Compound, Symmetry, Theory, Poisson's ratio ν_H in the Hill approximation, Polycrystalline P-wave velocity [km/s], Isotropic aggregate V_S [km/s], θ_D^el [K], measured
antifluorite Mg2Sn, Fm-3m, PET-OMAD-S (machine-learned potential), 0.292, 4.533, 2.455, 277.1, "Debye temperature 340 K (from elastic constants, from measured elastic constants)"